Calculations on P2Te5 (C2/m) (on the lattice of As2Te5) with r2SCAN+D3(BJ) yield a theoretical band gap of 0.0 eV.
Calculations on lanthanum titanium oxide (La2TiO5) (Cmcm, orthorhombic) with DD-r2SCANH yield a theoretical band gap of 5.5 eV.
Calculations on SnPbF2Br2 (Pm) with HSE yield a theoretical band gap of 3.1 eV.
Calculations on magnesium mercury selenide (MgHgSe2) (Pmn21, orthorhombic) with HSE yield a theoretical band gap of 1.3 eV.
With AM05, we obtain for MoSiGe (P3212) a theoretical band gap of 0.0 eV.
With LDA, we obtain for Lu2ZrRh intermetallic (P4/mmm, tetragonal) (with the lattice vectors of Hf2ZrRh) a theoretical band gap of 0.0 eV.
Measurements on (In0.25Ga0.75)2O3 (alloy) find a band gap of 4.55 eV (PLD film). With SOGGA, we obtain for InGa3O6 (Cm) a theoretical band gap of 1.8 eV.
With r2SCAN+rVV10, we obtain for CrMoNi10 (I4/mmm) (remark: doubtful) a theoretical band gap of 0.0 eV.
Calculations on sodium aluminum telluride (NaAlTe2) (P-4m2, tetragonal) with HSE12s yield a theoretical band gap of 1.8 eV.
In the lab, unstrained CdS (hexagonal, P63mc) shows a band gap of 2.53 eV. Calculations on CdS (P42/mnm) (-2.4% uniaxial strain along [110]) with GW (G₀W₀@HSE06) yield a theoretical band gap of 2.5 eV.
Experiment gives YScO3 (amorphous) a band gap of 6.0 eV (film). With vdW-DF3-opt1, we obtain for YScO3 (Imma) (at 5 GPa) a theoretical band gap of 3.7 eV.
With HISS, we obtain for TaNbNi4Al6 intermetallic (I4/mmm, tetragonal) a theoretical band gap of 0.0 eV.
Calculations on PF5 (P63/mmc, hexagonal) (under 1.5 GPa) with HSE06+D3 yield a theoretical band gap of 10.2 eV.
Experimentally, unstrained Ga2O3 (C2/m) has a band gap of 4.9 eV (direct). With B3PW91, we obtain for beta-Ga2O3 (C2/m) (+2% biaxial strain in the (001) plane) a theoretical band gap of 4.1 eV.
Calculations on calcium zirconium manganese oxide (Ca2ZrMnO6) (Fm-3m, cubic) (with the lattice vectors of Sr2ZrMnO6) with HSE yield a theoretical band gap of 3.4 eV.
Calculations on indium gallium magnesium oxide (InGaMgO4) (Imma, orthorhombic) with optB88-vdW+U yield a theoretical band gap of 2.2 eV.
Calculations on Cd2SSe (P3m1, trigonal) with DD-r2SCANH yield a theoretical band gap of 2.0 eV.
Calculations on Ga3Sb3Te4Se2 (P-1) with HSE yield a theoretical band gap of 0.0 eV.
With GGA-PBEsol, we obtain for K2NiF4-type ZnRb2F4 (I4/mmm, tetragonal) a theoretical band gap of 4.3 eV.
Experimentally, unstrained InAgO2 (3-layer polytype, R-3m) has a band gap of 2.05 eV (powder, diffuse reflectance). Calculations on delafossite InAgO2 (R-3m, rhombohedral) (ε_[1-100] = +2.4%, uniaxial) with HSE yield a theoretical band gap of 1.6 eV.
With HSE, we obtain for GaAl4P4As (Imm2, orthorhombic) a theoretical band gap of 2.2 eV.
Experimentally, unstrained TiBaO3 (P4mm) has a band gap of 3.2 eV. Calculations on tetragonal TiBaO3 (P4mm, tetragonal) (biaxially strained by -1.6% in the (110) plane) with rSCAN yield a theoretical band gap of 2.3 eV.
With r²SCAN, we obtain for CdPtSn intermetallic (F-43m, cubic) a theoretical band gap of 0.0 eV.
When unstrained Li0.5Ag0.5GaSe2 (alloy, I-42d) is measured, the band gap is 2.2 eV. Calculations on lithium silver gallium selenide (LiAgGa2Se4) (I-42m, tetragonal) (with the lattice vectors of LiAgGa2S4) with HSE yield a theoretical band gap of 2.3 eV.
Calculations on Cs2CaCd2Se4 (C2/m) (-3% biaxial strain in the (010) plane, other dimensions held) with DD-r2SCANH yield a theoretical band gap of 3.2 eV.
Calculations on niobium molybdenum selenide (NbMo3Se8) (P-6m2, hexagonal) with r2SCAN+D3(BJ) yield a theoretical band gap of 0.0 eV.
As measured, unstrained Nb3In (Pm-3n) has a band gap of 0 eV (a metal, no gap). With HSE, we obtain for Nb3In (Pm-3n) (+1% biaxial strain in the (110) plane) a theoretical band gap of 0.0 eV.
Calculations on Mg2HgZn5Se8 (P3m1) (+1.5% uniaxial strain along [11-20]) with DD-RSH-CAM yield a theoretical band gap of 2.0 eV.
With r2SCAN+rVV10, we obtain for Sr3Fe2O5 (Immm) (at 4 GPa) a theoretical band gap of 0.0 eV.
Calculations on barium strontium telluride (BaSrTe2) (R-3m, rhombohedral) (ε_[11-20] = -1.5%, uniaxial) with HSE yield a theoretical band gap of 2.3 eV.
Calculations on TaAg2Al3 intermetallic (P4mm, tetragonal) with SCAN yield a theoretical band gap of 0.0 eV.
Calculations on sodium yttrium silver selenide (NaY2AgSe4) (P2/m, monoclinic) with r2SCAN0 yield a theoretical band gap of 3.5 eV.